Calculated properties

formula  space group  system  theory  remark  result  measured
cubic NbNiSn  F-43m  -  GGA-PBEsol  -  DOS near E_F (about ±0.4 eV) 1.183 states/eV per atom  -
SrPt2Si  P6222  (11-20) surface, 4.1 Å film  GGA-PBEsol  -  WF 3.08 eV  -
orthorhombic Ag5In2Sn  Pmmm  neutral Ag monovacancy (site 3 of 4), periodic cell with 32 atoms  HSE06 hybrid DFT  doubtful: the k-mesh, or the interpolation on it, may be too coarse  DOS near E_F (about ±0.4 eV) 0.286 states/eV per atom  -
D019 Mg3Y  P6_3/mmc  neutral Mg antisite on the Y site, yttrium-rich, 24 atoms/cell  HSE06 hybrid DFT  doubtful: it includes the strain energy of another functional's geometry  defect formation energy 0.91 eV  -
monoclinic LuVO4  C2/c  Fe-on-vanadium substitution, 1 in every 4 substituted  HSE06 hybrid DFT  -  lattice constant a 4.970 Å; length of lattice vector c 11.04 Å; average bond length at the dopant site (4 nearest neighbors) 1.706 Å; change in cell volume per atom -0.168 %  -
monoclinic Sr2SiS4  P2_1/m  I-on-S substitution (site 2 of 3), 1 in every 16 substituted  HSE06 hybrid DFT  -  calculated largest E_g near the Fermi energy 1.685 eV; calculated gap between the highest occupied and lowest unoccupied levels 1.431 eV; net μ_spin per cell 1 Bohr magnetons; maximum local spin moment 0.224 Bohr magnetons  undoped Sr2SiS4 (monoclinic P21/m): band gap 4.35 eV (powder, diffuse reflectance)
(100)-oriented tetragonal IrRh3 surface  I4/mmm  3.8 Å thick layer  HSE06 hybrid DFT  doubtful: it includes the strain energy of another functional's geometry  surface energy 2.69 J m-2  -
tetragonal Ca3Mg2Ag  P4/mmm  -  GGA-PBEsol  -  lowest Γ-point phonon frequency excluding acoustic modes (imaginary reported as negative) 65.25 cm⁻¹  -
(110)-oriented tetragonal Ti3Ru2 surface  P4/mmm  8.6 Å thick layer  r²SCAN+D3(BJ)-ATM  doubtful: it includes the strain energy of another functional's geometry  surface energy 2.73 J m-2  -
MgLaNi2Si2  C2/m  Co substituting for Ni, 1 in 8  HSE06 hybrid DFT  -  DOS near E_F (about ±0.4 eV) 0.467 states/eV per atom  -
Ta2BSe2  -  sheet  r²SCAN+D3(BJ)-ATM  -  DOS near E_F (about ±0.4 eV) 0.309 states/eV per atom  -
CaY2O2  I4/mmm  (100) surface, 9.7 Å film  DFT-LDA  -  WF 2.65 eV  -
monoclinic ScAsO4  P2_1/c  -  r2SCAN meta-GGA  -  volume per atom 10.4 A^3/atom  -
NbTi5C6  P-3m1  Mg substituting for Ti (site 1 of 3), 1 in 20  r2SCAN meta-GGA  -  DOS near E_F (about ±0.4 eV) 0.189 states/eV per atom  -
monoclinic YScHf2P4  P2/m  neutral Sc monovacancy, vs. pure elements, 32 atoms/cell  GGA-PBEsol  -  defect formation energy 3.91 eV  -
tetragonal BaLa2Zn3  P4/mmm  -  r²SCAN+SOC  -  DOS near E_F (about ±0.4 eV) 0.847 states/eV per atom  -